Calculated properties

* ZnAl₂GeN₄ [Pmn2₁, no. 31], temperature: 300: Boltzmann equation in r²SCAN mean lattice thermal conductivity at 300 K by the Boltzmann equation in r2SCAN 73.45 W/(m K), lattice thermal conductivity in r2SCAN at 300 K in the worst direction 65.0 W/(m K), ratio of the best direction's lattice thermal conductivity to the worst's at 300 K by the Boltzmann equation in r2SCAN 1.21, mean width of the phonons, as a share of their frequency, at 300 K by the Boltzmann equation in r2SCAN 0.40 %, share of the lattice thermal conductivity that is tunnelling between modes at 300 K by the Boltzmann equation in r2SCAN 0.00 %
* HgMoO₄ [P2/c, no. 13], temperature: 300: Boltzmann equation in r²SCAN mean lattice thermal conductivity at 300 K by the Boltzmann equation in r2SCAN 1.89 W/(m K), lattice thermal conductivity in r2SCAN at 300 K in the worst direction 0.98 W/(m K), ratio of the lattice thermal conductivity in r2SCAN at 300 K in the best direction to that in the worst 2.92, mean width of the phonons, as a share of their frequency, in r2SCAN at 300 K 4.5 %, share of the lattice thermal conductivity that is tunnelling between modes at 300 K by the Boltzmann equation in r2SCAN 18.23 %
* ZnAlSbTe [Pmn2₁, no. 31], temperature: 300, grain: 20: Boltzmann equation in r²SCAN mean lattice thermal conductivity at 300 K by the Boltzmann equation in r2SCAN 14.29 W/(m K), lattice thermal conductivity in its worst direction at 300 K by the Boltzmann equation in r2SCAN 13.72 W/(m K), ratio of the best direction's lattice thermal conductivity to the worst's at 300 K by the Boltzmann equation in r2SCAN 1.09, mean width of the phonons, as a share of their frequency, at 300 K by the Boltzmann equation in r2SCAN 0.74 %, share of the lattice thermal conductivity that is tunnelling between modes at 300 K by the Boltzmann equation in r2SCAN 0.31 %, mean lattice thermal conductivity in r2SCAN at 300 K in grains of 20 nm 2.62 W/(m K)
* SnVO₄ [I4₁md, no. 109], temperature: 300: Boltzmann equation in r²SCAN (remark: without scattering by spins) mean lattice thermal conductivity at 300 K by the Boltzmann equation in r2SCAN 2.85 W/(m K), lattice thermal conductivity in r2SCAN at 300 K in the worst direction 2.83 W/(m K), ratio of the lattice thermal conductivity in r2SCAN at 300 K in the best direction to that in the worst 1.02
* PbSnS₂ [P2₁/m, no. 11], temperature: 300: Boltzmann equation in r²SCAN+rVV10 mean lattice thermal conductivity at 300 K by the Boltzmann equation in r2SCAN 1.78 W/(m K), lattice thermal conductivity in its worst direction at 300 K by the Boltzmann equation in r2SCAN 0.88 W/(m K), ratio of the best direction's lattice thermal conductivity to the worst's at 300 K by the Boltzmann equation in r2SCAN 3.11, mean width of the phonons, as a share of their frequency, at 300 K by the Boltzmann equation in r2SCAN 3.45 %, share of the lattice thermal conductivity that is tunnelling between modes at 300 K by the Boltzmann equation in r2SCAN 7.98 % [expt.: PbSnS2 (alloy, Pnma): thermal conductivity 0.4 W/(m K) (95% dense, 295 K, laser flash)]
* MgZrNb₂O₈ [P2, no. 3], temperature: 300: Boltzmann equation in r²SCAN mean lattice thermal conductivity at 300 K by the Boltzmann equation in r2SCAN 4.37 W/(m K), lattice thermal conductivity in r2SCAN at 300 K in the worst direction 2.85 W/(m K), ratio of the best direction's lattice thermal conductivity to the worst's at 300 K by the Boltzmann equation in r2SCAN 2.06, mean width of the phonons, as a share of their frequency, at 300 K by the Boltzmann equation in r2SCAN 2.64 %, share of the lattice thermal conductivity that is tunnelling between modes at 300 K by the Boltzmann equation in r2SCAN 11.57 %
* Mg2NbN3 [P21/c], temperature: 300: Boltzmann equation in r²SCAN mean lattice thermal conductivity at 300 K by the Boltzmann equation in r2SCAN 5.61 W/(m K), mean width of the phonons, as a share of their frequency, at 300 K by the Boltzmann equation in r2SCAN 2.27 %
* Sn₂SeS [Pmn2₁, no. 31], temperature: 300: Boltzmann equation in r²SCAN+rVV10 mean lattice thermal conductivity at 300 K by the Boltzmann equation in r2SCAN 1.75 W/(m K), lattice thermal conductivity in its worst direction at 300 K by the Boltzmann equation in r2SCAN 0.78 W/(m K), ratio of the best direction's lattice thermal conductivity to the worst's at 300 K by the Boltzmann equation in r2SCAN 3.82, mean width of the phonons, as a share of their frequency, at 300 K by the Boltzmann equation in r2SCAN 2.10 %, share of the lattice thermal conductivity that is tunnelling between modes at 300 K by the Boltzmann equation in r2SCAN 4.00 %
* AgMg2InS4 [Pmn21], temperature: 300: Boltzmann equation in r²SCAN mean lattice thermal conductivity at 300 K by the Boltzmann equation in r2SCAN 2.47 W/(m K), lattice thermal conductivity in its worst direction at 300 K by the Boltzmann equation in r2SCAN 2.01 W/(m K), ratio of the best direction's lattice thermal conductivity to the worst's at 300 K by the Boltzmann equation in r2SCAN 1.47, mean width of the phonons, as a share of their frequency, in r2SCAN at 300 K 2.2 %, share of the lattice thermal conductivity that is tunnelling between modes in r2SCAN at 300 K 5.78 %
* zinc-blende CdSe, temperature: 300, grain: 20: Boltzmann equation in r²SCAN mean lattice thermal conductivity at 300 K by the Boltzmann equation in r2SCAN 8.21 W/(m K), lattice thermal conductivity in its worst direction at 300 K by the Boltzmann equation in r2SCAN 8.21 W/(m K), ratio of the best direction's lattice thermal conductivity to the worst's at 300 K by the Boltzmann equation in r2SCAN 1.00, mean width of the phonons, as a share of their frequency, at 300 K by the Boltzmann equation in r2SCAN 2.77 %, share of the lattice thermal conductivity that is tunnelling between modes at 300 K by the Boltzmann equation in r2SCAN 1.77 %, mean lattice thermal conductivity in r2SCAN at 300 K in grains of 20 nm 1.69 W/(m K) [expt.: CdSe (P63mc): thermal conductivity 9 W/(m K) (300 K, approximate)]
* CdAl₄As₄S [Cm, no. 8], temperature: 300, grain: 20: Boltzmann equation in r²SCAN mean lattice thermal conductivity at 300 K by the Boltzmann equation in r2SCAN 11.78 W/(m K), lattice thermal conductivity in its worst direction at 300 K by the Boltzmann equation in r2SCAN 9.44 W/(m K), ratio of the best direction's lattice thermal conductivity to the worst's at 300 K by the Boltzmann equation in r2SCAN 1.63, mean width of the phonons, as a share of their frequency, at 300 K by the Boltzmann equation in r2SCAN 0.61 %, share of the lattice thermal conductivity that is tunnelling between modes at 300 K by the Boltzmann equation in r2SCAN 0.63 %, mean lattice thermal conductivity in r2SCAN at 300 K in grains of 20 nm 2.66 W/(m K)
* pyrochlore La₂Sn₂O₇, temperature: 300: Boltzmann equation in r²SCAN mean lattice thermal conductivity at 300 K by the Boltzmann equation in r2SCAN 7.36 W/(m K), lattice thermal conductivity in r2SCAN at 300 K in the worst direction 7.36 W/(m K), ratio of the best direction's lattice thermal conductivity to the worst's at 300 K by the Boltzmann equation in r2SCAN 1.00, mean width of the phonons, as a share of their frequency, at 300 K by the Boltzmann equation in r2SCAN 2.09 %, share of the lattice thermal conductivity that is tunnelling between modes at 300 K by the Boltzmann equation in r2SCAN 5.78 %
* MgZnS₂ [Pna2₁, no. 33], temperature: 300: Boltzmann equation in r²SCAN+rVV10 mean lattice thermal conductivity at 300 K by the Boltzmann equation in r2SCAN 12.89 W/(m K), lattice thermal conductivity in r2SCAN with dispersion forces at 300 K in the worst direction 12.37 W/(m K), ratio of the best direction's lattice thermal conductivity to the worst's at 300 K by the Boltzmann equation in r2SCAN 1.10, mean width of the phonons, as a share of their frequency, at 300 K by the Boltzmann equation in r2SCAN 1.10 %, share of the lattice thermal conductivity that is tunnelling between modes at 300 K by the Boltzmann equation in r2SCAN 1.51 %
* InSiS₃ [R3̄, no. 148], temperature: 300: Boltzmann equation in r²SCAN+rVV10 mean lattice thermal conductivity at 300 K by the Boltzmann equation in r2SCAN 5.15 W/(m K), lattice thermal conductivity in r2SCAN at 300 K in the worst direction 2.24 W/(m K), ratio of the best direction's lattice thermal conductivity to the worst's at 300 K by the Boltzmann equation in r2SCAN 2.96, mean width of the phonons, as a share of their frequency, at 300 K by the Boltzmann equation in r2SCAN 1.76 %, share of the lattice thermal conductivity that is tunnelling between modes at 300 K by the Boltzmann equation in r2SCAN 2.83 %
* Bi₃AlS₆ [P2₁/m, no. 11], temperature: 300: Boltzmann equation in r²SCAN+rVV10 mean lattice thermal conductivity at 300 K by the Boltzmann equation in r2SCAN 1.33 W/(m K), lattice thermal conductivity in its worst direction at 300 K by the Boltzmann equation in r2SCAN 0.88 W/(m K), ratio of the best direction's lattice thermal conductivity to the worst's at 300 K by the Boltzmann equation in r2SCAN 2.39, mean width of the phonons, as a share of their frequency, at 300 K by the Boltzmann equation in r2SCAN 4.43 %, share of the lattice thermal conductivity that is tunnelling between modes at 300 K by the Boltzmann equation in r2SCAN 19.12 %
* Y₃VO₆ [Cmc2₁, no. 36], temperature: 300: Boltzmann equation in r²SCAN (remark: without scattering by spins) mean lattice thermal conductivity at 300 K by the Boltzmann equation in r2SCAN 4.49 W/(m K), lattice thermal conductivity in r2SCAN at 300 K in the worst direction 3.21 W/(m K), ratio of the lattice thermal conductivity in r2SCAN at 300 K in the best direction to that in the worst 1.86
* Mg₃In₂S₆ [C2/m, no. 12], temperature: 300, grain: 20: Boltzmann equation in r²SCAN mean lattice thermal conductivity at 300 K by the Boltzmann equation in r2SCAN 1.79 W/(m K), lattice thermal conductivity in its worst direction at 300 K by the Boltzmann equation in r2SCAN 1.49 W/(m K), ratio of the best direction's lattice thermal conductivity to the worst's at 300 K by the Boltzmann equation in r2SCAN 1.45, mean width of the phonons, as a share of their frequency, at 300 K by the Boltzmann equation in r2SCAN 4.98 %, share of the lattice thermal conductivity that is tunnelling between modes at 300 K by the Boltzmann equation in r2SCAN 20.10 %, mean lattice thermal conductivity in r2SCAN at 300 K in grains of 20 nm 1.07 W/(m K)
* Al₂SbP [P4̄m2, no. 115], temperature: 300, grain: 20: Boltzmann equation in r²SCAN mean lattice thermal conductivity at 300 K by the Boltzmann equation in r2SCAN 44.36 W/(m K), lattice thermal conductivity in its worst direction at 300 K by the Boltzmann equation in r2SCAN 33.52 W/(m K), ratio of the best direction's lattice thermal conductivity to the worst's at 300 K by the Boltzmann equation in r2SCAN 1.48, mean width of the phonons, as a share of their frequency, at 300 K by the Boltzmann equation in r2SCAN 0.35 %, share of the lattice thermal conductivity that is tunnelling between modes at 300 K by the Boltzmann equation in r2SCAN 0.08 %, mean lattice thermal conductivity in r2SCAN at 300 K in grains of 20 nm 6.27 W/(m K)
* AgMg₂InTe₄ [I4̄2m, no. 121], temperature: 300: Boltzmann equation in r²SCAN mean lattice thermal conductivity at 300 K by the Boltzmann equation in r2SCAN 2.78 W/(m K), lattice thermal conductivity in its worst direction at 300 K by the Boltzmann equation in r2SCAN 2.66 W/(m K), ratio of the best direction's lattice thermal conductivity to the worst's at 300 K by the Boltzmann equation in r2SCAN 1.07, mean width of the phonons, as a share of their frequency, in r2SCAN at 300 K 1.5 %
* Sc2OSe2 [Pnma], temperature: 300: Boltzmann equation in r²SCAN mean lattice thermal conductivity at 300 K by the Boltzmann equation in r2SCAN 3.58 W/(m K), lattice thermal conductivity in its worst direction at 300 K by the Boltzmann equation in r2SCAN 1.86 W/(m K), ratio of the best direction's lattice thermal conductivity to the worst's at 300 K by the Boltzmann equation in r2SCAN 3.33, mean width of the phonons, as a share of their frequency, in r2SCAN at 300 K 1.9 %, share of the lattice thermal conductivity that is tunnelling between modes in r2SCAN at 300 K 7.25 %
* Cu2BeSnS4 [I-42m]: Boltzmann equation in r²SCAN mean lattice thermal conductivity at 300 K by the Boltzmann equation in r2SCAN 7.12 W/(m K), lattice thermal conductivity in its worst direction at 300 K by the Boltzmann equation in r2SCAN 6.88 W/(m K), ratio of the best direction's lattice thermal conductivity to the worst's at 300 K by the Boltzmann equation in r2SCAN 1.05, mean width of the phonons, as a share of their frequency, at 300 K by the Boltzmann equation in r2SCAN 2.26 %, share of the lattice thermal conductivity that is tunnelling between modes at 300 K by the Boltzmann equation in r2SCAN 1.87 %
* InAsSe [Pbam, no. 55], temperature: 300, grain: 20: Boltzmann equation in r²SCAN+rVV10 mean lattice thermal conductivity at 300 K by the Boltzmann equation in r2SCAN 4.27 W/(m K), lattice thermal conductivity in its worst direction at 300 K by the Boltzmann equation in r2SCAN 0.76 W/(m K), ratio of the best direction's lattice thermal conductivity to the worst's at 300 K by the Boltzmann equation in r2SCAN 13.96, mean width of the phonons, as a share of their frequency, at 300 K by the Boltzmann equation in r2SCAN 0.78 %, share of the lattice thermal conductivity that is tunnelling between modes at 300 K by the Boltzmann equation in r2SCAN 1.50 %, mean lattice thermal conductivity in r2SCAN with dispersion forces at 300 K in grains of 20 nm 1.56 W/(m K)
* Sc₂InO [P6₃/mmc, no. 194], temperature: 300, grain: 20: Boltzmann equation in r²SCAN (remark: without scattering by electrons; metallic, and in good metals electrons carry most of the heat; the lattice part leaves out scattering by electrons, so may be too high) mean lattice thermal conductivity at 300 K by the Boltzmann equation in r2SCAN 9.94 W/(m K), lattice thermal conductivity in its worst direction at 300 K by the Boltzmann equation in r2SCAN 7.29 W/(m K), ratio of the best direction's lattice thermal conductivity to the worst's at 300 K by the Boltzmann equation in r2SCAN 1.55, mean lattice thermal conductivity in r2SCAN at 300 K in grains of 20 nm 4.23 W/(m K)
* Hf₃SnO₈ [P1, no. 1], temperature: 300, grain: 20: Boltzmann equation in r²SCAN mean lattice thermal conductivity at 300 K by the Boltzmann equation in r2SCAN 6.88 W/(m K), lattice thermal conductivity in its worst direction at 300 K by the Boltzmann equation in r2SCAN 5.85 W/(m K), ratio of the best direction's lattice thermal conductivity to the worst's at 300 K by the Boltzmann equation in r2SCAN 1.31, mean width of the phonons, as a share of their frequency, at 300 K by the Boltzmann equation in r2SCAN 1.72 %, share of the lattice thermal conductivity that is tunnelling between modes at 300 K by the Boltzmann equation in r2SCAN 4.71 %, mean lattice thermal conductivity in r2SCAN at 300 K in grains of 20 nm 2.92 W/(m K)
* Ag₂CdGeTe₄ [I4̄, no. 82]: Boltzmann equation in r²SCAN mean lattice thermal conductivity at 300 K by the Boltzmann equation in r2SCAN 1.09 W/(m K), lattice thermal conductivity in its worst direction at 300 K by the Boltzmann equation in r2SCAN 1.08 W/(m K), ratio of the best direction's lattice thermal conductivity to the worst's at 300 K by the Boltzmann equation in r2SCAN 1.02, mean width of the phonons, as a share of their frequency, at 300 K by the Boltzmann equation in r2SCAN 5.01 %, share of the lattice thermal conductivity that is tunnelling between modes at 300 K by the Boltzmann equation in r2SCAN 8.13 %
* ZrSi₂O₆ [C2/c, no. 15], temperature: 300: Boltzmann equation in r²SCAN mean lattice thermal conductivity at 300 K by the Boltzmann equation in r2SCAN 3.13 W/(m K), lattice thermal conductivity in r2SCAN at 300 K in the worst direction 2.56 W/(m K), ratio of the best direction's lattice thermal conductivity to the worst's at 300 K by the Boltzmann equation in r2SCAN 1.54, mean width of the phonons, as a share of their frequency, at 300 K by the Boltzmann equation in r2SCAN 2.55 %, share of the lattice thermal conductivity that is tunnelling between modes at 300 K by the Boltzmann equation in r2SCAN 16.28 %
* CuZn₃InS₅ [C222₁, no. 20], temperature: 300: Boltzmann equation in r²SCAN mean lattice thermal conductivity at 300 K by the Boltzmann equation in r2SCAN 12.00 W/(m K), lattice thermal conductivity in its worst direction at 300 K by the Boltzmann equation in r2SCAN 10.77 W/(m K), ratio of the best direction's lattice thermal conductivity to the worst's at 300 K by the Boltzmann equation in r2SCAN 1.21, mean width of the phonons, as a share of their frequency, in r2SCAN at 300 K 1.7 %
* CdBeSe₂ [I4̄2d, no. 122], temperature: 300: Boltzmann equation in r²SCAN+rVV10 mean lattice thermal conductivity at 300 K by the Boltzmann equation in r2SCAN 7.32 W/(m K), lattice thermal conductivity in its worst direction at 300 K by the Boltzmann equation in r2SCAN 6.32 W/(m K), ratio of the best direction's lattice thermal conductivity to the worst's at 300 K by the Boltzmann equation in r2SCAN 1.24, mean width of the phonons, as a share of their frequency, at 300 K by the Boltzmann equation in r2SCAN 0.88 %, share of the lattice thermal conductivity that is tunnelling between modes at 300 K by the Boltzmann equation in r2SCAN 1.56 %
* ZrCuSiAs-type LaZnAsO [P4/nmm, no. 129], temperature: 300: Boltzmann equation in r²SCAN mean lattice thermal conductivity at 300 K by the Boltzmann equation in r2SCAN 6.12 W/(m K), lattice thermal conductivity in its worst direction at 300 K by the Boltzmann equation in r2SCAN 3.14 W/(m K), ratio of the best direction's lattice thermal conductivity to the worst's at 300 K by the Boltzmann equation in r2SCAN 2.42, mean width of the phonons, as a share of their frequency, in r2SCAN at 300 K 2.0 %, share of the lattice thermal conductivity that is tunnelling between modes at 300 K by the Boltzmann equation in r2SCAN 2.51 %
* Ca₂SnO₄ [Pbam, no. 55], temperature: 300, grain: 20: Boltzmann equation in r²SCAN mean lattice thermal conductivity at 300 K by the Boltzmann equation in r2SCAN 11.45 W/(m K), lattice thermal conductivity in its worst direction at 300 K by the Boltzmann equation in r2SCAN 8.64 W/(m K), ratio of the best direction's lattice thermal conductivity to the worst's at 300 K by the Boltzmann equation in r2SCAN 1.97, mean width of the phonons, as a share of their frequency, at 300 K by the Boltzmann equation in r2SCAN 1.42 %, share of the lattice thermal conductivity that is tunnelling between modes at 300 K by the Boltzmann equation in r2SCAN 3.25 %, mean lattice thermal conductivity in r2SCAN at 300 K in grains of 20 nm 4.85 W/(m K)
* AlSiCN [Pmn2₁, no. 31], temperature: 300: Boltzmann equation in r²SCAN+rVV10 mean lattice thermal conductivity at 300 K by the Boltzmann equation in r2SCAN 262.36 W/(m K), lattice thermal conductivity in its worst direction at 300 K by the Boltzmann equation in r2SCAN 240.49 W/(m K), ratio of the best direction's lattice thermal conductivity to the worst's at 300 K by the Boltzmann equation in r2SCAN 1.26, mean width of the phonons, as a share of their frequency, at 300 K by the Boltzmann equation in r2SCAN 0.17 %, share of the lattice thermal conductivity that is tunnelling between modes at 300 K by the Boltzmann equation in r2SCAN 0.04 %
* HgZn₂Te₃ [Imm2, no. 44], temperature: 300: Boltzmann equation in r²SCAN mean lattice thermal conductivity at 300 K by the Boltzmann equation in r2SCAN 2.28 W/(m K), lattice thermal conductivity in its worst direction at 300 K by the Boltzmann equation in r2SCAN 2.00 W/(m K), ratio of the best direction's lattice thermal conductivity to the worst's at 300 K by the Boltzmann equation in r2SCAN 1.39, mean width of the phonons, as a share of their frequency, in r2SCAN at 300 K 2.3 %, share of the lattice thermal conductivity that is tunnelling between modes in r2SCAN at 300 K 3.14 %